DFT (PBEsol) run on In2GaAl3N6 (space group Cm), +3% shear strain between [100] and [010] finished: electron effective mass m* = 0.20 m_e
DFT (PBE) run on MnZnO2 (space group I4_1/amd) finished: magnetic moment per atom = 1.24 μB/atom
DFT (PBEsol) run on YInN2 (space group P21/m) finished: atomic volume = 13.5 A^3/atom
SCAN run on body-centered cubic W, -2% equibiaxial strain in (001) finished: average DOS within approximately ±0.2 eV of the Fermi level = 0.420 states/eV per atom, average electron speed at the Fermi level = 8.963 10⁵ m/s
HSE06@PBE run on Sr2PbMgNb2O9 (space group P-3m1), under 10 GPa finished: computed electronic band gap = 4.69 eV
PET-OMat-S (machine-learned potential) run on CoPtGeSi (space group Pm) finished: Voigt–Reuss–Hill shear modulus = 70.35 GPa, E_Hill = 184.6 GPa
DFT (PBE) run on Ta2VMn (space group P2/m), +2% equibiaxial strain in (001) finished: atomic volume = 15.6 A^3/atom
DFT (PBE) run on Li2TaNbO6 (space group R3), +2% equibiaxial strain in (0001) finished: strain perpendicular to the (0001) plane = -0.471 %
DFT (PBE) run on Cs2AgBiIBr5 (space group I4mm), under 2 GPa finished: electron effective mass m* = 0.27 m_e
rev-vdW-DF2 run on SnI4 (space group P-43m) finished: atomic volume = 45.8 A^3/atom; vs experiment: SnI4 (Pa-3): volume = 46.07 Å³/atom (diffraction)
DFT (PBEsol) run on Ru3Co (space group Imm2), -3% uniaxial strain along [010] finished: magnetic moment per atom = 0.18 μB/atom
DFT (PBE) run on NaCrN2 (space group I-42d), +0.8% equibiaxial strain in (001) finished: magnetic moment per atom = 0.24 μB/atom
r2SCAN0 run on InSc2AlN4 (space group P-4m2) (remark: doubtful: the k-points may have missed a band edge, or a crossing of bands) finished: computed electronic band gap = 3.94 eV
DFT (PBEsol) run on alpha-Ti (space group P63/mmc) finished: atomic volume = 16.7 A^3/atom; vs experiment: volume = 17.66 Å³/atom (diffraction)
DFT (PBEsol) run on SrCaCd4Bi4 (space group P2/m), -1.5% equibiaxial strain in (001) finished: maximum first-shell bond length around bismuth = 3.336 Å, strain perpendicular to the (001) plane = 1.242 %
DFT (LDA) run on CuNiAl (space group Pmmm) finished: average DOS within approximately ±0.2 eV of the Fermi level = 0.422 states/eV per atom, average electron speed at the Fermi level = 6.333 10⁵ m/s